Relaxed structures from a DFT study of interstitial Fe in MoS2 (R3m)

They can include metastable forms and reference structures, such as a clean host or a free molecule. Learned potentials proposed many of the starting structures, and made any amorphous part.

A periodic cell (FeMo16S32, atomic moments summing to 2.1 μB), relaxed in r2SCAN+rVV10 with forces of up to 0.33 eV/Å left:
49
Lattice="6.3508 -3.6667 -6.1949 0 7.3333 -6.1949 6.3508 3.6667 6.1949" pbc="T T T"
Fe 7.938 4.531 -9.022
S 6.299 3.634 -7.779
Mo 4.76 -0.918 -6.187
Mo 3.17 1.832 -6.184
Mo 6.36 1.815 -6.199
Mo 1.59 4.579 -6.183
Mo 4.742 4.6 -6.204
Mo 7.94 4.568 -6.243
S 6.36 3.678 -4.669
S 9.521 3.678 -4.67
S 4.757 6.423 -4.651
S 7.94 6.395 -4.677
S 11.125 6.424 -4.651
S 6.38 -1.845 -4.649
S 4.765 0.917 -4.635
S 7.941 0.912 -4.639
S 3.18 3.669 -4.631
S 1.591 6.457 -4.646
S 4.759 -0.913 -1.58
S 7.94 -0.86 -1.616
S 3.185 1.844 -1.569
S 6.351 1.847 -1.557
S 9.529 1.847 -1.556
S 1.588 4.587 -1.578
S 3.228 7.302 -1.585
S 6.374 7.327 -1.553
S 9.506 7.326 -1.553
S 4.779 4.577 -1.546
S 7.94 4.582 -1.547
S 11.101 4.576 -1.546
Mo 3.183 -0.001 -0.033
Mo 6.332 0.001 -0.015
Mo 9.55 0 -0.015
Mo 4.771 2.749 0.006
Mo 7.941 2.748 0.005
Mo 1.59 2.762 -0.029
Mo 3.17 5.483 -0.005
Mo 6.361 5.499 0.01
Mo 4.787 8.268 -0.01
S 3.152 1.822 1.545
S 6.355 1.823 1.555
S 9.527 1.823 1.555
S 4.765 4.584 1.559
S 7.941 4.577 1.571
S 6.349 7.336 1.563
S 7.94 2.74 4.626
S 4.77 2.754 4.615
S 6.344 5.511 4.627
Mo 6.349 3.666 6.162

A periodic cell (FeMo32S64, charge +1, atomic moments summing to 2.9 μB), relaxed in r2SCAN+rVV10 with forces of up to 0.15 eV/Å left:
97
Lattice="-12.7017 0 0 -6.3508 -11 0 -6.3508 -3.6667 12.3898" pbc="T T T"
Mo -15.877 -5.511 0
Mo -6.351 -5.511 0
Mo -4.763 -2.75 0.028
S -15.879 -9.167 1.55
S -12.704 -9.164 1.553
S -9.525 -9.164 1.553
S -6.35 -9.167 1.55
S -14.287 -6.42 1.554
S -11.114 -6.416 1.551
S -7.941 -6.42 1.555
S -4.764 -6.423 1.559
S -12.698 -3.666 1.554
S -9.531 -3.666 1.554
S -6.36 -3.67 1.556
S -3.167 -3.671 1.556
S -11.114 -0.914 1.55
S -7.944 -0.913 1.557
S -4.764 -0.906 1.555
S -1.583 -0.913 1.556
S -19.053 -10.999 4.632
S -15.876 -10.998 4.632
S -12.697 -11.002 4.635
S -9.53 -11.002 4.635
S -14.299 -8.254 4.619
S -11.114 -8.26 4.62
S -7.928 -8.254 4.619
S -17.464 -8.248 4.631
S -15.879 -5.493 4.634
S -12.712 -5.492 4.619
S -9.515 -5.492 4.619
S -6.348 -5.493 4.634
S -14.295 -2.749 4.635
S -11.114 -2.736 4.62
S -7.933 -2.749 4.635
S -4.763 -2.748 4.639
Mo -12.702 -12.831 6.193
Mo -9.525 -12.831 6.193
Mo -17.465 -10.082 6.186
Mo -14.288 -10.082 6.185
Mo -11.114 -10.087 6.191
Mo -7.94 -10.082 6.185
Mo -15.876 -7.331 6.184
Mo -12.711 -7.336 6.156
Mo -9.516 -7.337 6.157
Mo -6.351 -7.331 6.184
Mo -14.294 -4.579 6.19
Mo -11.114 -4.571 6.157
Mo -7.933 -4.579 6.19
Mo -4.763 -4.582 6.192
Mo -12.702 -1.833 6.185
Mo -9.525 -1.833 6.185
S -19.053 -10.999 7.74
S -15.876 -10.999 7.74
S -12.703 -10.999 7.745
S -9.524 -10.999 7.745
S -17.464 -8.247 7.74
S -14.284 -8.245 7.734
S -11.114 -8.222 7.729
S -7.943 -8.245 7.734
S -15.878 -5.5 7.744
S -12.681 -5.51 7.728
S -9.546 -5.51 7.728
S -6.349 -5.5 7.744
S -11.114 -2.754 7.734
S -14.289 -2.747 7.744
S -7.939 -2.747 7.744
S -4.763 -2.748 7.748
Fe -11.115 -6.438 9.443
S -22.229 -12.833 10.83
S -19.056 -12.829 10.831
S -15.874 -12.828 10.831
S -12.701 -12.833 10.83
S -20.639 -10.087 10.832
S -17.465 -10.083 10.834
S -14.291 -10.087 10.832
S -11.114 -10.087 10.834
S -19.048 -7.332 10.832
S -15.882 -7.332 10.832
S -12.718 -7.344 10.841
S -9.51 -7.344 10.841
S -17.465 -4.582 10.83
S -14.294 -4.581 10.831
S -11.115 -4.565 10.84
S -7.934 -4.58 10.831
Mo -19.063 -14.661 12.387
Mo -15.868 -14.661 12.387
Mo -20.641 -11.917 12.386
Mo -17.465 -11.918 12.387
Mo -14.289 -11.917 12.387
Mo -11.114 -11.917 12.385
Mo -19.054 -9.166 12.387
Mo -15.876 -9.165 12.387
Mo -20.631 -6.41 12.388
Mo -17.465 -6.416 12.386
Mo -14.3 -6.411 12.388
Mo -15.878 -3.666 12.384
Mo -6.35 -3.666 12.384

A periodic cell (FeMo16S32, atomic moments summing to 1.9 μB), relaxed in r2SCAN+rVV10 with forces of up to 0.20 eV/Å left:
49
Lattice="6.3508 -3.6667 -6.1949 0 7.3333 -6.1949 6.3508 3.6667 6.1949" pbc="T T T"
S 4.811 0.933 -7.792
S 6.394 3.701 -7.763
S 3.296 3.784 -7.822
Mo 4.791 -0.891 -6.21
Mo 6.381 1.86 -6.221
Mo 1.616 4.644 -6.239
Mo 4.826 4.626 -6.19
Mo 7.968 4.584 -6.201
Mo 11.11 4.625 -6.191
S 7.968 0.947 -4.661
S 4.761 0.961 -4.689
S 3.191 3.677 -4.704
S 1.617 6.437 -4.653
S 6.382 -1.791 -4.646
S 6.38 3.671 -4.645
S 9.555 3.67 -4.646
S 4.781 6.449 -4.628
S 7.968 6.418 -4.624
S 11.154 6.447 -4.628
Fe 7.962 6.47 -2.45
S 7.97 4.461 -1.711
S 1.616 -0.847 -1.576
S 6.38 1.836 -1.552
S 9.554 1.837 -1.552
S 0.028 1.862 -1.565
S 3.204 1.862 -1.566
S 1.616 4.607 -1.577
S 4.773 4.6 -1.599
S 3.187 7.367 -1.569
S 6.287 7.455 -1.628
S 4.807 -0.867 -1.547
S 7.967 -0.886 -1.519
S 11.127 -0.866 -1.547
Mo 6.397 5.526 -0.097
Mo 9.541 5.525 -0.094
Mo 0.03 0.038 -0.001
Mo 3.204 0.038 -0.001
Mo 6.368 0.033 0.018
Mo 9.568 0.034 0.019
Mo 1.617 2.78 -0.015
Mo 4.794 2.776 -0.016
Mo 7.968 2.752 0.015
Mo 3.204 5.527 -0.026
S 3.204 1.875 1.548
S 4.824 4.627 1.505
S 7.967 4.636 1.484
S 6.393 7.342 1.49
S 6.365 1.874 1.561
S 9.57 1.875 1.562

A periodic cell (FeMo16S32, charge +1, atomic moments summing to 2.8 μB), relaxed in r2SCAN+rVV10 with forces of up to 0.24 eV/Å left:
49
Lattice="6.3508 -3.6667 -6.1949 0 7.3333 -6.1949 6.3508 3.6667 6.1949" pbc="T T T"
S 6.348 -1.815 -7.713
S 4.772 0.914 -7.716
S 6.349 3.652 -7.716
S 9.503 3.652 -7.715
S 7.926 6.41 -7.731
S 7.928 0.915 -7.563
Mo 4.752 -0.918 -6.164
Mo 4.768 4.597 -6.196
Mo 7.927 4.583 -6.164
Mo 11.086 4.597 -6.195
Mo 6.341 7.334 -6.183
Mo 9.514 7.335 -6.183
Mo 7.927 -0.954 -6.107
Mo 6.31 1.85 -6.112
Mo 9.544 1.85 -6.111
S 3.193 3.65 -4.67
S 1.575 6.446 -4.663
S 6.312 -1.854 -4.594
S 4.721 0.907 -4.599
S 7.927 0.917 -4.568
S 6.333 3.699 -4.597
S 9.52 3.7 -4.596
S 4.758 6.419 -4.632
S 7.927 6.427 -4.624
S 11.096 6.419 -4.632
Fe 1.572 4.572 -3.489
S 4.759 -0.908 -1.556
S 11.092 -0.907 -1.556
S 7.926 4.573 -1.56
S 6.32 7.324 -1.567
S 9.532 7.325 -1.567
S 6.33 1.838 -1.537
S 9.521 1.838 -1.538
S 3.153 1.85 -1.517
S 4.73 4.581 -1.519
Mo 7.927 8.248 -0.059
Mo 3.184 0.004 0.004
Mo 12.67 0.005 0.004
Mo 4.751 2.749 0.031
Mo 7.927 2.749 0.009
Mo 6.343 5.479 0
Mo 9.511 5.479 -0.001
S 6.309 7.317 1.525
S 3.19 1.811 1.601
S 6.349 1.829 1.571
S 9.505 1.83 1.572
S 4.783 4.573 1.598
S 7.927 4.578 1.559
S 7.925 2.772 4.632

A periodic cell (FeMo16S32, charge +1, atomic moments summing to 2.9 μB), relaxed in r2SCAN+rVV10 with forces of up to 0.23 eV/Å left:
49
Lattice="6.3508 -3.6667 -6.1949 0 7.3333 -6.1949 6.3508 3.6667 6.1949" pbc="T T T"
S 6.351 -1.821 -7.75
S 6.339 3.66 -7.751
S 9.505 3.657 -7.751
S 7.926 0.909 -7.749
Mo 4.763 -0.921 -6.189
Mo 7.933 -0.915 -6.192
Mo 3.175 1.83 -6.193
Mo 6.351 1.831 -6.19
Mo 1.598 4.587 -6.205
Mo 4.762 4.573 -6.196
Mo 7.925 4.587 -6.201
Mo 11.113 4.582 -6.174
S 1.596 6.419 -4.65
S 4.763 6.439 -4.66
S 6.351 -1.836 -4.638
S 4.761 0.914 -4.634
S 7.938 0.916 -4.637
S 3.172 3.665 -4.641
S 6.349 3.664 -4.638
S 9.517 3.661 -4.647
S 7.927 6.421 -4.648
S 11.113 6.425 -4.647
Fe 4.738 8.263 -2.941
S 4.762 -0.931 -1.572
S 7.941 -0.92 -1.573
S 11.11 -0.895 -1.555
S 3.161 1.84 -1.572
S 6.361 1.839 -1.575
S 9.525 1.845 -1.557
S 4.76 4.586 -1.575
S 7.946 4.577 -1.558
S 11.113 4.582 -1.55
S 6.364 7.324 -1.558
S 9.534 7.327 -1.559
Mo 0.012 0.005 -0.008
Mo 3.168 -0.006 -0.038
Mo 6.358 -0.006 -0.037
Mo 9.513 0.007 -0.007
Mo 4.764 2.755 -0.038
Mo 7.944 2.752 -0.001
Mo 3.175 5.486 -0.008
Mo 6.35 5.486 -0.01
S 3.2 1.817 1.539
S 6.329 1.819 1.536
S 4.763 4.571 1.544
S 6.358 7.327 1.546
S 9.523 1.834 1.557
S 7.936 4.583 1.554
S 7.932 2.748 4.619

A periodic cell (FeMo16S32, charge +2, net moment 4 μB), relaxed in HSE06 with forces of up to 0.33 eV/Å left:
49
Lattice="6.3508 -3.6667 -6.1949 0 7.3333 -6.1949 6.3508 3.6667 6.1949" pbc="T T T"
Fe 7.957 4.55 -9.18
S 6.309 3.641 -7.725
Mo 3.178 1.832 -6.186
Mo 6.356 1.813 -6.201
Mo 4.746 4.594 -6.203
Mo 7.939 4.585 -6.197
S 6.368 -1.837 -4.685
S 4.766 0.918 -4.654
S 7.939 0.907 -4.667
S 3.183 3.663 -4.653
S 6.349 3.666 -4.675
S 9.53 3.666 -4.674
S 1.583 6.423 -4.687
S 4.76 6.421 -4.668
S 7.94 6.422 -4.676
S 11.121 6.422 -4.667
S 4.755 -0.912 -1.555
S 3.192 1.841 -1.551
S 12.687 1.842 -1.554
S 1.589 4.581 -1.557
S 7.94 -0.866 -1.536
S 6.352 1.853 -1.537
S 9.53 1.852 -1.536
S 4.779 4.574 -1.535
S 7.94 4.584 -1.528
S 11.101 4.573 -1.534
S 3.218 7.308 -1.524
S 6.368 7.325 -1.535
S 9.51 7.324 -1.536
S 7.94 10.065 -1.547
Mo 3.182 -0.002 -0.029
Mo 6.334 0.009 -0.01
Mo 9.547 0.007 -0.01
Mo 7.941 2.747 0.008
Mo 1.588 2.758 -0.037
Mo 4.779 2.756 0.004
Mo 11.105 2.755 0.004
Mo 3.175 5.478 -0.005
Mo 6.352 5.499 0.009
Mo 7.941 8.231 0.006
Mo 4.783 8.261 -0.006
S 3.163 1.838 1.508
S 6.356 1.829 1.539
S 9.527 1.828 1.539
S 4.766 4.586 1.542
S 7.941 4.581 1.548
S 6.348 7.329 1.542
S 4.77 2.752 4.637
Mo 6.345 3.664 6.16

A periodic cell (FeMo16S32, charge +1, net moment 3 μB), relaxed in HSE06 with forces of up to 0.28 eV/Å left:
49
Lattice="6.3508 -3.6667 -6.1949 0 7.3333 -6.1949 6.3508 3.6667 6.1949" pbc="T T T"
Fe 7.94 4.554 -9.14
S 6.333 3.654 -7.722
Mo 3.177 1.832 -6.19
Mo 6.352 1.819 -6.199
Mo 4.753 4.588 -6.201
Mo 7.941 4.582 -6.174
S 6.372 -1.844 -4.687
S 4.764 0.915 -4.656
S 7.94 0.903 -4.67
S 3.179 3.666 -4.656
S 6.344 3.662 -4.663
S 9.537 3.662 -4.663
S 1.59 6.442 -4.686
S 4.754 6.424 -4.672
S 7.94 6.427 -4.665
S 11.127 6.424 -4.671
S 4.769 -0.92 -1.556
S 3.191 1.842 -1.559
S 12.689 1.842 -1.558
S 1.589 4.59 -1.553
S 7.94 10.067 -1.556
S 7.94 -0.896 -1.53
S 6.352 1.846 -1.539
S 9.528 1.846 -1.539
S 4.776 4.579 -1.536
S 7.94 4.585 -1.531
S 11.105 4.579 -1.536
S 3.197 7.32 -1.527
S 6.364 7.328 -1.536
S 9.516 7.328 -1.536
Mo 3.183 -0.003 -0.04
Mo 6.341 0.006 -0.009
Mo 9.54 0.006 -0.009
Mo 7.941 2.747 0.003
Mo 1.59 2.755 -0.039
Mo 4.773 2.753 -0.001
Mo 11.108 2.753 -0.001
Mo 3.179 5.486 -0.005
Mo 6.354 5.499 0.005
Mo 7.941 8.241 0.003
Mo 4.777 8.255 -0.006
S 3.159 1.823 1.508
S 6.352 1.832 1.535
S 9.529 1.832 1.535
S 4.766 4.582 1.538
S 7.94 4.58 1.543
S 6.351 7.333 1.539
S 4.76 2.746 4.639
Mo 6.347 3.664 6.155

A periodic cell (FeMo16S32, net moment 2 μB), relaxed in HSE06 with forces of up to 0.30 eV/Å left:
49
Lattice="6.3508 -3.6667 -6.1949 0 7.3333 -6.1949 6.3508 3.6667 6.1949" pbc="T T T"
Mo 6.377 3.683 -12.334
S 7.92 0.928 -7.761
S 4.763 6.398 -7.766
S 6.357 3.672 -7.739
S 9.533 3.683 -7.723
S 7.96 6.413 -7.726
S 11.113 6.414 -7.568
Mo 7.904 -0.884 -6.22
Mo 6.349 1.834 -6.213
Mo 9.481 1.846 -6.222
Mo 4.762 4.582 -6.212
Mo 7.944 4.588 -6.194
Mo 3.188 7.292 -6.226
Mo 6.342 7.291 -6.225
Mo 11.113 4.549 -6.139
Mo 9.499 7.349 -6.138
S 4.76 0.925 -4.675
S 7.921 0.927 -4.675
S 3.18 3.661 -4.676
S 6.343 3.663 -4.675
S 4.763 6.402 -4.678
S 6.354 -1.8 -4.644
S 9.497 3.645 -4.645
S 1.621 6.405 -4.648
S 7.906 6.405 -4.646
S 11.114 6.415 -4.616
S 3.166 1.832 -1.554
S 6.361 1.825 -1.556
S 4.758 4.596 -1.555
S 7.95 4.592 -1.568
S 9.535 1.815 -1.532
S 12.692 1.817 -1.531
S 11.112 4.575 -1.545
S 6.34 7.349 -1.528
S 9.517 7.337 -1.545
S 7.917 10.082 -1.532
Mo 4.77 2.749 -0.038
Mo 11.114 2.741 0
Mo 7.968 2.776 -0.026
Mo 6.389 5.51 -0.028
Mo 9.523 5.499 -0.019
Mo 7.934 8.253 -0.001
S 3.119 1.802 1.491
S 6.402 1.804 1.483
S 4.763 4.648 1.484
S 7.95 4.589 1.518
S 6.378 7.311 1.549
S 9.523 1.866 1.552
Fe 4.763 2.742 2.676

A periodic cell (FeMo16S32, charge -1, net moment 1 μB), relaxed in HSE06 with forces of up to 0.29 eV/Å left:
49
Lattice="6.3508 -3.6667 -6.1949 0 7.3333 -6.1949 6.3508 3.6667 6.1949" pbc="T T T"
Mo 6.372 3.68 -12.35
S 7.925 0.935 -7.762
S 4.764 0.914 -7.742
S 3.168 3.682 -7.738
S 6.356 3.681 -7.737
S 9.533 3.678 -7.725
S 7.951 6.421 -7.727
S 11.113 6.408 -7.619
Mo 7.891 -0.883 -6.227
Mo 6.351 1.837 -6.214
Mo 9.484 1.841 -6.217
Mo 4.763 4.593 -6.205
Mo 7.95 4.592 -6.197
Mo 3.169 7.302 -6.203
Mo 6.353 7.305 -6.202
Mo 9.505 7.348 -6.156
Mo 11.113 4.553 -6.148
S 6.347 -1.807 -4.654
S 4.763 0.924 -4.681
S 7.918 0.926 -4.676
S 3.177 3.669 -4.676
S 6.348 3.668 -4.675
S 4.762 6.41 -4.668
S 9.505 3.646 -4.649
S 1.603 6.405 -4.642
S 7.921 6.408 -4.643
S 11.113 6.415 -4.633
S 3.153 1.83 -1.553
S 6.367 1.835 -1.551
S 7.953 4.604 -1.571
S 4.762 -0.912 -1.545
S 9.537 1.817 -1.546
S 12.689 1.815 -1.544
S 4.764 4.588 -1.536
S 6.342 7.346 -1.532
S 7.921 10.087 -1.534
Mo 4.756 2.722 -0.041
Mo 11.114 2.738 -0.01
Mo 7.987 2.789 -0.037
Mo 6.397 5.509 -0.026
Mo 9.528 5.505 -0.02
Mo 7.927 8.26 -0.002
S 9.526 1.861 1.54
S 4.765 4.595 1.498
S 7.959 4.594 1.518
S 6.371 7.312 1.544
S 3.057 1.798 1.555
S 6.459 1.808 1.551
Fe 4.756 2.677 2.622

A periodic cell (FeMo16S32, charge -2), relaxed in HSE06 with forces of up to 0.17 eV/Å left:
49
Lattice="6.3508 -3.6667 -6.1949 0 7.3333 -6.1949 6.3508 3.6667 6.1949" pbc="T T T"
S 4.762 0.915 -7.739
S 7.93 0.918 -7.74
S 3.171 3.671 -7.741
S 6.352 3.671 -7.741
Mo 7.93 -0.895 -6.205
Mo 6.348 1.835 -6.205
Mo 9.502 1.829 -6.207
Mo 4.763 4.586 -6.205
Mo 7.948 4.587 -6.21
Mo 3.183 7.314 -6.212
Mo 6.341 7.314 -6.213
S 6.351 -1.825 -4.664
S 4.762 0.916 -4.672
S 7.929 0.922 -4.657
S 3.171 3.671 -4.676
S 6.354 3.671 -4.676
S 9.519 3.656 -4.666
S 1.595 6.414 -4.668
S 4.762 6.415 -4.663
S 7.93 6.415 -4.668
S 11.113 6.411 -4.675
S 4.761 -0.917 -1.548
S 7.947 -0.91 -1.546
S 0.006 1.827 -1.539
S 3.185 1.841 -1.522
S 6.338 1.841 -1.523
S 9.519 1.827 -1.539
S 4.761 4.568 -1.521
S 7.944 4.585 -1.546
S 3.184 7.33 -1.542
S 6.339 7.329 -1.542
Mo 0.008 0.002 0.002
Mo 9.517 0.002 0.001
Mo 4.762 2.745 0.013
Mo 11.114 2.744 -0.011
Mo 7.945 2.771 -0.012
Mo 6.375 5.495 -0.013
Mo 9.528 5.502 -0.011
Mo 4.763 8.235 0.001
Mo 7.928 8.253 -0.015
S 9.524 1.842 1.529
S 7.946 4.588 1.537
S 6.357 7.322 1.528
S 3.139 1.815 1.631
S 6.384 1.816 1.631
S 4.762 4.618 1.633
Fe 4.763 2.742 2.527
S 4.763 2.744 4.62
S 7.927 2.757 4.649

A periodic cell (FeMo16S32, charge -2), relaxed in HSE06 with forces of up to 0.26 eV/Å left:
49
Lattice="6.3508 -3.6667 -6.1949 0 7.3333 -6.1949 6.3508 3.6667 6.1949" pbc="T T T"
Mo 6.391 3.687 -12.342
S 7.92 0.93 -7.757
S 6.357 3.677 -7.744
S 9.532 3.677 -7.729
S 7.951 6.423 -7.73
S 11.113 6.407 -7.596
Mo 7.887 -0.889 -6.227
Mo 6.339 1.836 -6.215
Mo 9.485 1.841 -6.22
Mo 4.764 4.581 -6.209
Mo 7.942 4.6 -6.2
Mo 3.175 7.314 -6.21
Mo 6.349 7.313 -6.211
Mo 9.483 7.357 -6.148
S 4.762 0.924 -4.673
S 7.917 0.923 -4.679
S 3.178 3.668 -4.675
S 6.348 3.668 -4.674
S 4.763 6.417 -4.672
S 6.347 -1.805 -4.644
S 9.496 3.643 -4.648
S 1.616 6.407 -4.647
S 7.908 6.407 -4.648
S 11.111 6.41 -4.635
S 4.761 -0.917 -1.555
S 3.143 1.835 -1.562
S 6.378 1.837 -1.559
S 7.954 4.598 -1.564
S 11.113 4.574 -1.554
S 9.541 1.815 -1.543
S 12.685 1.814 -1.541
S 4.762 4.587 -1.545
S 6.344 7.343 -1.538
S 9.517 7.344 -1.548
S 7.923 10.089 -1.534
Mo 4.756 2.715 -0.058
Mo 11.112 2.744 -0.004
Mo 7.993 2.781 -0.034
Mo 6.392 5.508 -0.025
Mo 9.537 5.502 -0.021
Mo 7.931 8.265 -0.005
Mo 4.769 8.186 0.051
S 6.437 1.796 1.549
S 4.763 4.637 1.52
S 7.958 4.588 1.516
S 3.082 1.791 1.554
S 9.528 1.863 1.551
S 6.382 7.307 1.551
Fe 4.76 2.713 2.633

A periodic cell (FeMo16S32, charge +4), relaxed in HSE06 with forces of up to 0.14 eV/Å left:
49
Lattice="6.3508 -3.6667 -6.1949 0 7.3333 -6.1949 6.3508 3.6667 6.1949" pbc="T T T"
Fe 7.94 4.593 -9.223
S 6.343 3.66 -7.816
Mo 6.364 1.811 -6.274
Mo 4.754 4.596 -6.273
Mo 7.94 4.579 -6.26
S 6.354 3.675 -4.756
S 9.525 3.676 -4.755
S 6.415 -1.862 -4.695
S 4.778 0.939 -4.708
S 7.939 0.925 -4.732
S 3.195 3.68 -4.71
S 4.764 6.422 -4.733
S 7.94 6.417 -4.748
S 11.116 6.423 -4.732
S 1.59 6.488 -4.699
S 4.752 -0.905 -1.611
S 7.939 -0.9 -1.623
S 3.194 1.846 -1.578
S 12.685 1.846 -1.578
S 6.341 1.861 -1.563
S 9.537 1.861 -1.562
S 1.589 4.564 -1.616
S 4.782 4.558 -1.566
S 7.939 4.577 -1.562
S 11.097 4.558 -1.566
S 3.185 7.326 -1.62
S 6.382 7.328 -1.568
S 9.496 7.328 -1.568
Mo 3.182 -0.003 -0.077
Mo 6.335 -0.007 -0.072
Mo 9.545 -0.007 -0.071
Mo 1.589 2.751 -0.078
Mo 3.164 5.478 -0.078
Mo 4.774 8.263 -0.077
Mo 4.764 2.746 -0.012
Mo 7.94 2.745 -0.024
Mo 11.115 2.746 -0.012
Mo 6.352 5.496 -0.033
Mo 9.527 5.496 -0.034
Mo 7.939 8.247 -0.018
S 3.114 1.804 1.499
S 6.354 1.819 1.492
S 9.526 1.819 1.493
S 4.75 4.606 1.487
S 7.94 4.593 1.505
S 6.333 7.347 1.485
S 7.939 2.736 4.619
S 4.777 2.762 4.584
Mo 6.347 3.664 6.118

A periodic cell (FeMo16S32, charge +3, net moment 5 μB), relaxed in HSE06 with forces of up to 0.13 eV/Å left:
49
Lattice="6.3508 -3.6667 -6.1949 0 7.3333 -6.1949 6.3508 3.6667 6.1949" pbc="T T T"
Fe 7.961 4.569 -9.213
S 6.312 3.645 -7.711
Mo 3.178 1.83 -6.189
Mo 6.354 1.809 -6.197
Mo 4.744 4.592 -6.196
Mo 7.939 4.582 -6.179
S 6.362 -1.838 -4.694
S 4.763 0.919 -4.659
S 7.939 0.904 -4.67
S 3.177 3.667 -4.656
S 6.343 3.668 -4.668
S 9.536 3.669 -4.667
S 1.579 6.42 -4.698
S 4.752 6.427 -4.667
S 7.94 6.428 -4.665
S 11.129 6.429 -4.667
S 4.76 -0.914 -1.55
S 3.191 1.839 -1.554
S 12.688 1.841 -1.557
S 1.59 4.583 -1.552
S 7.941 10.065 -1.552
S 7.939 -0.874 -1.52
S 6.353 1.844 -1.535
S 9.529 1.843 -1.533
S 4.775 4.576 -1.534
S 7.94 4.582 -1.526
S 11.106 4.575 -1.533
S 3.215 7.312 -1.509
S 6.362 7.327 -1.535
S 9.516 7.326 -1.536
Mo 3.183 -0.006 -0.034
Mo 6.336 0.006 -0.002
Mo 9.545 0.004 -0.002
Mo 7.941 2.743 0.006
Mo 1.589 2.754 -0.042
Mo 4.777 2.753 -0.004
Mo 11.107 2.751 -0.003
Mo 3.177 5.473 0
Mo 6.352 5.497 0.006
Mo 7.941 8.228 -0.001
Mo 4.785 8.26 0.001
S 3.169 1.841 1.5
S 6.354 1.836 1.536
S 9.53 1.835 1.536
S 4.77 4.586 1.537
S 7.941 4.586 1.54
S 6.354 7.333 1.54
S 4.762 2.748 4.641
Mo 6.343 3.66 6.153

A periodic cell (FeMo16S32, charge +4, net moment 4 μB), relaxed in HSE06 with forces of up to 0.18 eV/Å left:
49
Lattice="6.3508 -3.6667 -6.1949 0 7.3333 -6.1949 6.3508 3.6667 6.1949" pbc="T T T"
Fe 7.958 4.547 -9.247
S 6.31 3.626 -7.749
Mo 6.354 1.788 -6.238
Mo 4.743 4.574 -6.235
Mo 7.938 4.562 -6.219
S 6.363 -1.852 -4.744
S 4.763 0.899 -4.707
S 7.938 0.884 -4.718
S 3.176 3.652 -4.699
S 6.342 3.653 -4.712
S 9.535 3.653 -4.712
S 1.579 6.41 -4.746
S 4.751 6.415 -4.714
S 7.94 6.416 -4.713
S 11.129 6.417 -4.714
S 4.758 -0.935 -1.594
S 7.939 -0.893 -1.566
S 3.19 1.819 -1.601
S 6.351 1.824 -1.579
S 9.529 1.823 -1.578
S 1.589 4.565 -1.594
S 4.774 4.558 -1.574
S 7.94 4.564 -1.564
S 11.105 4.557 -1.572
S 6.362 7.31 -1.572
S 9.515 7.309 -1.572
S 7.94 10.044 -1.595
S 3.215 7.294 -1.548
Mo 3.182 -0.025 -0.083
Mo 1.588 2.733 -0.093
Mo 4.775 2.731 -0.053
Mo 11.108 2.728 -0.052
Mo 6.334 -0.016 -0.049
Mo 9.546 -0.018 -0.049
Mo 7.94 2.72 -0.042
Mo 3.175 5.452 -0.043
Mo 6.351 5.478 -0.036
Mo 9.529 5.478 -0.035
Mo 4.784 8.242 -0.039
Mo 7.94 8.21 -0.041
S 3.168 1.826 1.45
S 6.352 1.82 1.485
S 9.529 1.819 1.485
S 4.769 4.566 1.488
S 7.94 4.567 1.491
S 6.353 7.318 1.496
S 4.764 2.728 4.597
S 6.338 5.487 4.591
Mo 6.342 3.64 6.104

A periodic cell (FeMo16S32, charge +3, net moment 3 μB), relaxed in HSE06 with forces of up to 0.17 eV/Å left:
49
Lattice="6.3508 -3.6667 -6.1949 0 7.3333 -6.1949 6.3508 3.6667 6.1949" pbc="T T T"
Fe 7.941 4.622 -9.192
S 6.309 3.642 -7.713
S 3.163 3.663 -7.721
Mo 3.18 1.832 -6.184
Mo 6.354 1.807 -6.198
Mo 1.59 4.569 -6.186
Mo 4.749 4.593 -6.193
Mo 7.941 4.578 -6.183
S 6.355 -1.842 -4.7
S 4.765 0.916 -4.659
S 7.941 0.901 -4.672
S 3.18 3.669 -4.652
S 6.347 3.664 -4.668
S 9.534 3.664 -4.668
S 1.59 6.435 -4.691
S 4.751 6.428 -4.666
S 7.94 6.427 -4.669
S 11.13 6.428 -4.666
S 4.763 -0.92 -1.556
S 3.192 1.839 -1.557
S 12.688 1.839 -1.557
S 1.589 4.576 -1.553
S 7.94 10.06 -1.555
S 7.94 -0.872 -1.515
S 6.353 1.845 -1.537
S 9.528 1.845 -1.537
S 4.779 4.577 -1.533
S 7.94 4.586 -1.521
S 11.101 4.576 -1.532
S 3.22 7.309 -1.518
S 6.366 7.33 -1.526
Mo 3.184 -0.011 -0.044
Mo 6.331 0.002 -0.006
Mo 9.55 0.002 -0.005
Mo 1.59 2.749 -0.042
Mo 7.941 2.743 0.004
Mo 4.78 2.752 -0.005
Mo 11.101 2.751 -0.005
Mo 3.176 5.474 -0.004
Mo 6.35 5.498 0.011
Mo 4.781 8.26 0.002
S 3.175 1.825 1.495
S 6.354 1.834 1.534
S 9.527 1.834 1.534
S 4.765 4.582 1.535
S 7.94 4.583 1.54
S 6.35 7.336 1.543
S 4.766 2.747 4.639
Mo 6.346 3.656 6.151
